{"formula": "VRe3C2", "sg": "No. 194", "case": "(10-11) slab", "xc": "GGA-PBEsol", "E_surf [J/m2]": 3.5}
{"formula": "MgGaGeN3", "sg": "P3m1", "xc": "r²SCAN", "mass density [g cm⁻³]": 4.96, "energy above the convex hull of competing phases [meV/atom]": 64, "E_coh per atom [eV atom⁻¹]": 4.44}
{"formula": "Zr3PS4", "sg": "No. 12", "case": "(100) slab", "xc": "r²SCAN", "workfunction [eV]": 4.7}
{"formula": "Al3C", "sg": "R-3m", "xc": "r2SCAN+rVV10", "cell volume per atom [Å³/atom]": 13}
{"formula": "Li7CuF8", "sg": "No. 225", "xc": "r²SCAN", "E_form [eV atom⁻¹]": -2.9}
{"formula": "La2MgMnO6", "sg": "P21/c", "xc": "r2SCAN+U", "mass density [g cm⁻³]": 6.43, "energy above the convex hull of competing phases [meV/atom]": -77}
{"formula": "Cu2MgTiTe4", "sg": "No. 111", "xc": "r2SCAN+rVV10", "rigidity modulus [GPa]": 10, "tensile modulus [GPa]": 27}
{"formula": "TiNbAl2", "sg": "No. 65", "xc": "r²SCAN", "mass density [g cm⁻³]": 4.94, "energy above the convex hull of competing phases [meV/atom]": 24, "E_coh per atom [eV atom⁻¹]": 4.99, "DOS at EF [per eV per atom]": 0.60}
{"formula": "Pd8GeS", "sg": "No. 81", "xc": "r2SCAN+rVV10", "E_form [eV atom⁻¹]": -0.3}
{"formula": "SrAl2S4 (strontium thioaluminate)", "sg": "No. 66", "xc": "HSE", "computed energy gap [eV]": 5.0}
{"formula": "CuInSe2", "sg": "Pmc21", "measured": "CuInSe2 (I-42d): shear modulus 21.81 GPa (polycrystal, 295 K, from pulse-echo speeds of sound); CuInSe2 (chalcopyrite, I-42d): Young's modulus 68.8 GPa (ultrasound)", "xc": "r2SCAN+rVV10", "rigidity modulus [GPa]": 22, "tensile modulus [GPa]": 60}
{"formula": "ordered CsSbTe0.5S1.5", "sg": "No. 2", "xc": "r2SCAN+rVV10", "computed energy gap [eV]": 1.6}